r²SCAN shifted to the HSE06 gap predicts that ZnSiAsP in Cc has a calculated absorption onset relative to the band gap of 0.97 eV, a photon energy hν at the 10 per micron onset of direct absorption of 3.06 eV, a direct absorption coefficient at 589 nm of 0.012 per μm and a photovoltaic efficiency limit of a 0.5 μm film from direct optical transitions of 5.1 %.
r²SCAN+U gives Bi2CuO3(SO4) in C2/c an electron occupation of the 6s subshell per bismuth atom of 1.8, an occupied Bi 6s band centre relative to the VBM of -8.22 eV, an electron occupation of the 6p subshell per bismuth atom of 1.3, an occupied Bi 6p band centre relative to the VBM of -3.53 eV, an electron occupation of the 3d subshell per copper atom of 9.2 and an occupied Cu 3d band centre relative to the VBM of -3.10 eV.
r2SCAN meta-GGA predicts that LaRhAg in Cmcm has a density of states at the Fermi level of 0.52 per eV per atom.
When Ca3SiO (Pnma) is measured, the band gap is 0.87 eV (powder, diffuse reflectance). GW (G0W0@HSE06) gives cubic inverse perovskite Ca$_3$SiO a calculated direct gap E$_g$^dir of 0.82 eV, a Z$_{VBM}$ of 0.73 and a quasiparticle residue at the bottom of the conduction band of 0.74.
r²SCAN+rVV10 predicts that TaSbSe$_4$ in C2/m has a Fermi-level density of states g(E$_F$) in the presence of SOC of 0.17 per eV per atom.
r2SCAN meta-GGA gives RhGaAl in I4mm an interband imaginary permittivity ε″ at 3 eV of 17 and an interband imaginary permittivity ε″ at 5 eV of 13.
r2SCAN meta-GGA predicts that LaZrNi$_2$As$_2$ in P$\bar{3}$m1 has a L* value of 71, a redness (a*) of 0.00, a CIELAB yellow-blue coordinate b* of 3 and a C* (CIELAB color) of 3.
r2SCAN meta-GGA gives C$_8$H$_5$ClO$_3$ in P2$_1$/c a r²SCAN bandgap excluding SOC of 2.45 eV.
r2SCAN meta-GGA gives Rh$_5$Zn$_2$Sn in I4/mmm an electron occupation of the 5p subshell per tin atom of 2.5 and a normalized first moment of the occupied Sn 5p projected density of states about E$_F$ of -4.21 eV.
r²SCAN+rVV10 gives Ba$_4$BiTe$_3$ in Pm$\bar{3}$m a magnetic moment at the Bi site of 0.47 μ_B.
r2SCAN meta-GGA gives MnAu$_4$Zn$_5$ in P4/mmm a 3d-projected local density of states at the Fermi level per eV per manganese atom of 0.48, a 5d-projected local density of states at the Fermi level per eV per gold atom of 0.048 and a 3d-projected local density of states at the Fermi level per eV per zinc atom of 0.005.
r2SCAN meta-GGA gives LaAu3Ga4 in P4/mmm a bare intraband plasma frequency ħω_p of 5.66 eV, an unscreened plasma energy (minimum over polarisation directions) of 4.08 eV, a position of the lowest plasmon resonance of 13.29 eV, a localized surface plasmon resonance quality factor −ε$_1$/ε$_2$ at 633 nm of 0.06, a solar absorptivity of the opaque material of 34 % and a luminous transmittance T$_{lum}$ for a 10 nm thin film of 20 %.
r2SCAN meta-GGA gives Au$_2$Zn$_8$In in C2/m a bare intraband plasma frequency ħω_p of 6.65 eV, an unscreened plasma energy (minimum over polarisation directions) of 5.40 eV, a position of the lowest plasmon resonance of 10.50 eV, a localized surface plasmon resonance quality factor −ε$_1$/ε$_2$ at 633 nm of 0.89, a solar absorptivity of the opaque material of 21 % and a luminous transmittance T$_{lum}$ for a 10 nm thin film of 13 %.
r²SCAN+rVV10 gives C$_{16}$H$_{15}$NOS in Cc a mean Bader effective charge Q$_B$ of C of 0.09 e, a mean Bader effective charge Q$_B$ of H of 0.05 e, a mean Bader effective charge Q$_B$ of O of -1.25 e, a mean Bader effective charge Q$_B$ of N of -1.26 e and a mean Bader effective charge Q$_B$ of S of 0.26 e.
r2SCAN meta-GGA predicts that Ni$_9$PdSb$_2$ in P4/mmm has a magnitude of e²qQ/h at the Sb site of 3.25 MHz and a Sb NQR frequency ν$_{NQR}$ (highest line) of 0.976 MHz.
r2SCAN meta-GGA predicts that Y$_2$Rh$_5$Sb$_3$ in Cmc2$_1$ has a Fermi-level density of states g(E$_F$) in the presence of SOC of 0.62 per eV per atom.
r²SCAN+rVV10 predicts that Bi$_4$InS$_7$ in Cm has a mean Bader effective charge Q$_B$ of Bi of 1.30 e, a mean Bader effective charge Q$_B$ of In of 1.35 e and a mean Bader effective charge Q$_B$ of S of -0.93 e.
r2SCAN meta-GGA predicts that HfPt4Cu3 in I4/mmm (remark: metallic, and in good metals electrons carry most of the heat) has a B/G of 2.98, a longitudinal wave speed c$_L$ of 4.29 km s⁻¹, a shear-wave speed c$_s$ of 2.07 km s⁻¹, a Debye-averaged speed of sound of 2.32 km s⁻¹, a Debye characteristic temperature of 284 K and a minimum lattice thermal conductivity κ$_{min}$ of 0.79 W/(m K).
r²SCAN+U+rVV10 predicts that Rb3Mn2GeBr9 in P-3m1 has an electron effective mass in the ab plane of 0.33 m₀ and an effective mass of electrons along the crystallographic c axis of 0.53 m₀.
r²SCAN+rVV10 gives VSe3 in P21/m a heat of formation of -0.59 eV per atom.
HSE06 hybrid DFT gives Cs2PbTa2O7 in Imm2 a calculated E$_{gap}$ of 4.10 eV.
r2SCAN meta-GGA predicts that the 193Ir Mössbauer spectrum of La$_2$Ir$_3$Sn in R$\bar{3}$m has an Ir Mössbauer shift δ (w.r.t. Ir metal) of 0.18 mm/s.
r²SCAN+rVV10 predicts that Fr$_5$HBr$_4$ in I4/mmm has a cell volume per atom of 47.8 Å³ per atom.
r2SCAN meta-GGA predicts that the 155Gd Mössbauer spectrum of Gd$_2$Ti$_2$O$_7$ in C2/m has a gadolinium isomer shift δ$_{IS}$ (rel. to source in SmPd$_3$ matrix) of 0.51 mm/s, a nuclear quadrupole coupling constant of gadolinium of 5.61 mm/s, an EFG tensor eigenvalue V$_{zz}$ for Gd of 12.7 ×10²¹ V/m² and an electric field gradient asymmetry η at the gadolinium nucleus of 0.99.
r²SCAN+U predicts that Ba3Np2VO9 in Cc has an electron occupation of the 5p subshell per barium atom of 5.9, an occupied Ba 5p band centre relative to the VBM of -12.65 eV, an electron occupation of the 6d subshell per neptunium atom of 1.6, an occupied Np 6d band centre relative to the VBM of -4.47 eV, an electron occupation of the 5f subshell per neptunium atom of 3.7 and an occupied Np 5f band centre relative to the VBM of -1.83 eV.
r²SCAN+U predicts that MnRh2TeO8 in P2/m has a magnetic moment at the Mn site of 3.34 μ_B and a magnetic moment at the Rh site of -0.18 μ_B.
r²SCAN+rVV10 predicts that YbUTe$_4$ in Imm2 has a heat of formation of -1.15 eV per atom.
r2SCAN meta-GGA predicts that Ti$_7$Nb$_3$ in Immm has a net magnetization of 0.039 T and a Fermi-level spin polarization of -1 %.
r2SCAN meta-GGA predicts that the 193Ir Mössbauer spectrum of Ir$_4$Pt in Immm has an average isomer shift relative to Ir metal of -0.12 mm/s.
r2SCAN meta-GGA predicts that Mg$_3$Zr$_2$NbN$_6$ in C2/m has a mean Bader effective charge Q$_B$ of Mg of 1.72 e, a mean Bader effective charge Q$_B$ of Zr of 2.27 e, a mean Bader effective charge Q$_B$ of Nb of 2.21 e and a mean Bader effective charge Q$_B$ of N of -1.99 e.
r2SCAN meta-GGA predicts that Y$_6$PtSe$_5$ in C2/m has an elastic constant C$_{11}$ of 124 GPa, an elastic constant C$_{12}$ of 32.2 GPa, an elastic constant C$_{13}$ of 44.5 GPa, an elastic constant C$_{22}$ of 124 GPa, an elastic constant C$_{23}$ of 44.2 GPa and an elastic constant C$_{33}$ of 109 GPa.
r2SCAN meta-GGA predicts that CaYGaGe in Amm2 has a real part of the dielectric function at 633 nm of 4.1 and an optical dielectric constant (imaginary part, 633 nm) of 15.